Computed values

crystal, symmetry, case, method, remark, result, measured
ordered Cd0.5Zn0.5O, "R3m, No. 160", "(11-20) surface, 6.9 Å thick", HSE, -, ionization potential 6.73 eV, -
TiGe2, -, "(010) film, about 11 Å thick, with Si for the outermost Ge", GGA-PBEsol, -, mean distance to the nearest neighbour 2.586 Å; height between the outermost atoms 9.423 Å; distance from a replaced site to the nearest atom of the rest of the film 2.582 Å, -
Ni3Cu3Sn2, "P-6m2, No. 187", "Co(Cu) center, 11.1% Co-doped", GGA-PBEsol, -, lattice constant a 5.323 Å; lattice constant c 4.223 Å; mean distance from the doped site to its 12 nearest neighbours 2.619 Å; change in volume per atom -0.745 %, -
RuCoCu2, "P3m1, No. 156", "(11-20) surface, 7.7 Å thick", GGA-PBEsol, -, surface energy 2.46 J/m2, -
MgZnI4, P2/m, -, PET-MAD-S 1.6+D3(BJ) (machine-learned potential), -, volume 32.6 Å³/atom, -
low cristobalite (SiO2), -, "(1 0 0) surface, 12.7 Å thick", r²SCAN, doubtful: it includes the strain energy of another functional's geometry, surface energy 2.14 J/m2, "SiO2 (amorphous): mean surface energy = 0.259 J/m² (296 K, surface in air, HF solution calorimetry)"
HfTiN2, P-6m2, "neutral N interstitial, 36-atom cell, from the pure elements", GGA-PBEsol, -, formation energy 3.32 eV, -
Cd2HgSSe2, "Imm2, No. 44", "(1 0 0) surface, 8.5 Å thick", r²SCAN, -, ionization potential 5.89 eV, -
rock-salt YSe, "Fm-3m, No. 225", -, vdW-DF, -, volume 25.3 Å³/atom, volume = 23.19 Å³/atom (diffraction)
Ag3In, P-3m1, "neutral Ag vacancy (next to 12 Ag), 36-atom cell, Ag-rich", GGA-PBEsol, -, formation energy 1.11 eV, -
HfZrSnSe6, P312, "sheet, 3 layers", PBE+D3(BJ), -, computed band gap 0.00 eV, -
KMo3S3, "P6_3/m, No. 176", "(0001) surface, 8.8 Å thick", HSE, -, electron affinity 4.14 eV, -
PdInSn, "P3m1, No. 156", -, GGA-PBE, -, density of states within about 0.4 eV of the Fermi level 0.413 states/eV per atom, -
D019 Mg3Sn, -, "(0001) surface, 7.7 Å thick", DFT-LDA, doubtful: it includes the strain energy of another functional's geometry, surface energy 0.67 J/m2, -
Zn3S2Se, "R3m, No. 160", "(11-20) surface, 7.7 Å thick", GGA-PBEsol, -, computed smallest direct gap 2.417 eV, -
akimotoite (MgSiO3), R-3, "(10-11) surface, 3.9 Å film", PET-MAD-S 1.6+D3(BJ) (machine-learned potential), -, surface energy 1.93 J/m2, -
B4 MgO, -, "(10-10) surface, 5.7 Å thick", HSE06@PBE, -, computed smallest direct gap 4.650 eV, bulk MgO (Fm-3m): band gap = 7.8 eV
LaScGe, "I4/mmm, No. 139", -, r²SCAN, -, lattice constant a 4.378 Å; lattice constant c 16.23 Å; density 5.479 g/cm³; mean distance to the nearest neighbour 3.023 Å; shortest distance between two atoms 2.916 Å, -
Ta3CN2, Amm2, -, GGA-PBEsol, -, density of states within about 0.4 eV of the Fermi level 0.228 states/eV per atom, -
Na3WMo2O6, C2/m, "(100) surface, 5.1 Å film", GGA-PBE, -, mean distance to the nearest neighbour 2.056 Å; distance between the film's outermost nuclei 4.204 Å; shortest distance between two atoms 1.819 Å, -
ZrTi2N3, "I4/mmm, No. 139", "(1 1 0) surface, 4.4 Å thick", GGA-PBE, -, surface energy 1.28 J/m2, -
ordered Cd0.25Zn0.75O, "Cm, No. 8", -, PBE0@PBE, -, computed smallest direct gap 2.668 eV, "Cd0.25Zn0.75O (alloy, P63mc): band gap = 2.46 eV (film, near-band-edge luminescence)"
Mg2ZnO3, "Immm, No. 71", "V(Mg) (q = 0) center, 30-atom supercell, elemental reference states", SevenNet-l3i5 (machine-learned potential), -, formation energy 6.84 eV, -
AlCl3, "C2/m, No. 12", "2D form, 2-layer", HSE, -, electron affinity 2.02 eV, -
AlBN2, "P3m1, No. 156", "V(N) (q = 0) center (next to 1 B), 36-atom supercell at -1% equibiaxial strain parallel to (0001), pure elements as reservoirs", GGA-PBEsol, doubtful, formation energy 4.36 eV, -
HfTiO4, Pc, -, GGA-PBE, -, formation energy -3.31 eV/atom, "HfTiO4 (orthorhombic alpha-PbO2 type, disordered, Pbcn): formation enthalpy = -2034 kJ/mol (powder, 298 K, oxide-melt solution calorimetry with tabulated oxide enthalpies)"
InGa2Al2As5, "R3m, No. 160", "Ge(As) center (next to 4 Al), 20% Ge-doped", MS2, doubtful, net spin moment of the cell 0.242 μB; largest spin moment on one atom 0.074 μB, -
CuPt-ordered GaAlAs2, R3m, "(11-20) surface, 4.1 Å film", GGA-PBE, -, electron affinity 3.68 eV, -
NaMgF3, "Pnma, No. 62", "(0 0 1) surface, 10.7 Å thick", rev-vdW-DF2, -, electron affinity 2.25 eV, -
ScGe2SbSe5, P3m1, "sheet, 2 layers", rev-vdW-DF2, doubtful, work function 4.22 eV, -
MgZnO2, Cm, "neutral O vacancy (site 8 of 8), 32-atom cell, from the pure elements", DFT-LDA, doubtful: it includes the strain energy of another functional's geometry, formation energy 4.86 eV, -
β-InSe, "P6_3/mmc, No. 194", "2D form, 2-layer", PBE+D3(BJ), -, ionization potential 5.67 eV, -